Calculated properties

Crystal  Space group  Method  ΔH_f [eV/atom]  experiment
beta-germanium(IV) sulfide  -  r2SCAN+D3  -0.39  formation enthalpy -125 kJ/mol (at 298 K, by fluorine bomb calorimetry)
PbAlO(BO₃)  Pnma, orthorhombic  r2SCAN0  -2.57  -